At the SevenNet-l3i5 (machine-learned potential) level, calcite-type FeCO₃ (-0.8% (0001) biaxial strain) shows a volume of 10.1 Å³/atom. Experiment gives unstrained FeCO3 (R-3c) a volume of 9.76 Å³/atom (diffraction).
At the SevenNet-l3i5 (machine-learned potential) level, Nb₂S₅ [Cmmm, No. 65] (remark: doubtful: it relaxed to a cell whose proportions differ from the given one's by over 8%) shows a volume of 25.6 Å³/atom.
According to GFN1-xTB (tight binding), SnSi3Ge4 [P-43m] (+2% biaxial strain in the (001) plane, other dimensions held) has an energy relative to the unstrained cell of 9.495 meV/atom and a mean in-plane stress, positive in tension of 2.998 GPa.
According to DFT-PBE, Zr₃TaFe₂B [Fd-3m, No. 227] has a computed gap between filled and empty bands at the mesh's k-points, which can be wider than the band gap (0 if under 0.1 eV) of 0.00 eV.
At the DFT-PBEsol level, TiMoN₂ [P-6, No. 174] (-0.8% (0001) biaxial strain) shows a density of states within about 0.4 eV of the Fermi level of 0.291 states/eV per atom, an energy relative to the unstrained cell of 2.659 meV/atom and a mean in-plane stress, positive in tension of -5.018 GPa.
At the PBE0 level, La3GdO6 [P3m1] shows a magnetic moment of 0.70 μB/atom.
At the DFT-PBEsol level, Sn₂CdHgTe₄ [Cm, No. 8] shows a volume of 30.8 Å³/atom.
At the DFT-PBEsol level, PdNi [R-3m, No. 166] shows a density of states at the Fermi level of 1.748 states/eV per atom, a mean Fermi velocity of 2.794 10⁵ m/s, a spin polarisation near the Fermi level of -83.21 % and a largest spin moment on one atom of 0.828 μB.
According to DFT-r2SCAN, Cd2SeTe [R-3m] (+4.5% shear strain between [1-100] and [0001]) has a mean distance to the nearest neighbour of 2.852 Å, a shortest distance from Se to its first shell of neighbours of 2.819 Å and a longest distance from Se to its first shell of neighbours of 2.914 Å.
At the DFT (LDA) level, MoSbF [P-6m2] shows a magnetic moment of 0.31 μB/atom.
According to MACE-MPA-0 (machine-learned potential), CoAl₂ [Cmcm, No. 63] (remark: doubtful: it relaxed to a cell whose proportions differ from the given one's by over 8%) has a shear modulus (Hill average) of 33.52 GPa, a Young's modulus (Hill average) of 93.43 GPa, a Poisson's ratio (Hill average) of 0.394, a longitudinal speed of sound in a polycrystal of 6.234 km/s, a transverse speed of sound in a polycrystal of 2.612 km/s and an elastic Debye temperature of 376.8 K.
At the PET-OMAD-S (machine-learned potential) level, HfTi3Si2Ge2 [Pm] (+2% uniaxial strain along [100], other dimensions held) shows an energy relative to the unstrained cell of 5.157 meV/atom and a uniaxial stress, positive in tension of 5.122 GPa.
According to DFT (LDA), TiSn₃S₄Se₄ [C2/m, No. 12] (+2% (010) biaxial strain) has a density of states within about 0.4 eV of the Fermi level of 0.334 states/eV per atom, an energy relative to the unstrained cell of 4.148 meV/atom and a mean in-plane stress, positive in tension of 1.359 GPa.
At the DFT-PBE level, ilmenite-type LiNbO3 [R-3] (-1.2% biaxial strain in the (0001) plane) shows a volume of 11.4 Å³/atom. In the lab, unstrained LiNbO3 (R-3) shows a volume of 11.26 Å³/atom (diffraction).
According to DFT-r2SCAN, a nanosheet of In₂SeS (biaxially strained in plane by +0.5%) has a computed band gap of 1.89 eV.
According to DFT-PBEsol, Ta₄CN [P-3, No. 147] has a formation energy of -0.87 eV/atom.
According to DFT-PBEsol, rock-salt ZrN [Fm-3m, No. 225] has a formation energy of -1.97 eV/atom. In the lab, ZrN (Fm-3m) shows a formation enthalpy of -368.4 kJ/mol (B1).
At the PBE+D3(BJ) level, WNb₃S₇Se [P3m1, No. 156] shows a computed band gap of 0.00 eV.
At the EAM (force field) level, TaMo [Cmmm, No. 65] (+0.75% (100) biaxial strain) shows an energy relative to the unstrained cell of 1.911 meV/atom and a mean in-plane stress, positive in tension of 2.449 GPa.
At the rev-vdW-DF2 level, Mo₂SeTe₃ [P-6m2, No. 187] (-1% (0001) biaxial strain) shows a strain normal to the (0001) plane of 0.479 %.
According to MACE-MPA-0+D3(BJ) (machine-learned potential), MgZnO2 [P3m1] has a shear modulus (Hill average) of 42.51 GPa, a Young's modulus (Hill average) of 115.4 GPa and an energy relative to the Cm structure of 1.53 meV/atom.
According to DFT-PBE, Hf₃ZrO₈ [P1, No. 1] (with the lattice vectors of ZrTi₃O₈) has a mean distance to the nearest neighbour of 2.015 Å and a mean distance from the Hf site to its first shell of neighbours of 2.078 Å.
According to PBE+U, Pd2CrO4 [Fd-3m] has a formation energy of -0.98 eV/atom.
At the DFT-PBE level, MgZn₄O₅ [I-4m2, No. 119] (-4.5% (100) biaxial strain) shows a volume of 11.8 Å³/atom.